Calculated properties

| compound | symmetry | system | functional | remark | cell volume per atom [Å3/atom] | observed |
|---|---|---|---|---|---|---|
| NiGaF6 | R-3 | - | PBEsol | doubtful | 11.2 | - |
| Sr6ZrO8 | Fm-3m | at 8 GPa | SCAN+rVV10 | - | 16.1 | - |
| LaNi5Al2 | I4/mmm | - | r2SCAN | - | 13.6 | - |
| AuCd2InS4 | I-42m | - | HSE06 | - | 24.9 | - |
| NiAuIn4 | P4/mmm | - | r2SCAN | - | 21.6 | - |
| Sb3Se2 | R-3m | -2.4% biaxial strain in the (0001) plane | HSE06 | - | 27.3 | - |
| Al7N3Sb4 | R3 | - | PBEsol | - | 18.4 | - |
| AlB2-type yttrium diboride | - | - | rev-vdW-DF2 | - | 12.0 | volume 11.98 Å³/atom (diffraction) |
| BaRh2GeAs | I4mm | - | r2SCAN+SOC | - | 21.6 | - |
| L12 FePt3 | - | +1.6% biaxial strain in the (001) plane | PBEsol | not the ground state | 14.5 | unstrained FePt3 (Pm-3m): volume 14.42 Å³/atom (diffraction) |
| K2NbBiO6 | Fm-3m | - | PET-OMAD-S (machine-learned potential) | - | 13.6 | - |
| RbMoTeO6 | P312 | -0.5% uniaxial strain along [0001] | PET-OMat-S (machine-learned potential) | - | 17.5 | - |
| ordered Ga0.6Al0.4As0.2Sb0.8 | R3m | -0.8% uniaxial strain along [0001] | PBEsol | - | 27.5 | - |
| SnTiS2Se2 | P3m1 | at 2 GPa | rVV10 | - | 22.3 | - |
| In2Te | R-3m | at 6 GPa | r2SCAN | - | 26.9 | - |
| LaInTe2 | R3m | +2% uniaxial strain along [11-20] | PET-MAD-S 1.6 (machine-learned potential) | - | 38.7 | - |
| ScGaAlN3 | P3m1 | +0.5% uniaxial strain along [1-100] | OFR2 | - | 9.7 | - |
| Sc2O | P63mc | - | r2SCAN+D3(BJ) | - | 15.3 | - |
| Rb2ZnSe2 | Ibam | - | r2SCAN0+SOC | - | 32.1 | - |
| ordered Zn0.5Hg0.5TiO3 | R3 | +1.2% uniaxial strain along [0001] | r2SCAN | - | 11.3 | - |
| Zn4OTe3 | P-43m | +3% biaxial strain in the (001) plane | vdW-DF3-opt2 | - | 23.8 | - |
| double perovskite cesium sodium yttrium chloride | - | - | r2SCAN | - | 30.9 | volume 30.97 Å³/atom (diffraction) |
| ordered Ga0.5In0.5As0.5Sb0.5 | P3m1 | - | PBEsol | - | 28.4 | - |
| Y3NiAl3Ge2 | P-62m | - | PET-OMat-S (machine-learned potential) | - | 19.4 | volume 19.31 Å³/atom (diffraction) |
| SrAs2 | P21/m | - | r2SCAN | - | 26.0 | - |
| TiIn3 | I4/mmm | - | PET-OMat-S (machine-learned potential) | - | 21.6 | - |
| BaPb3O4 | I4mm | +1.5% uniaxial strain along [100] | PBEsol | - | 20.3 | - |
| BaZnGe | P63/mmc | +2.4% biaxial strain in the (0001) plane | r2SCAN | - | 28.5 | unstrained BaZnGe (P63/mmc): volume 27.68 Å³/atom (diffraction) |
| B8 magnesium telluride | - | +1% biaxial strain in the (0001) plane | PET-MAD-S 1.6 (machine-learned potential) | - | 26.7 | unstrained MgTe (P63mc): volume 32.42 Å³/atom (diffraction) |
| zinc blende beryllium selenide | - | +3% biaxial strain in the (001) plane | GFN1-xTB (tight binding) | - | 17.7 | - |
| palmierite-type strontium orthovanadate | - | +1.5% biaxial strain in the (10-10) plane | PBEsol | - | 14.0 | unstrained Sr3V2O8 (R-3m): volume 14.10 Å³/atom (diffraction) |
| Sc2B2AlN5 | R3m | - | PBEsol | - | 8.2 | - |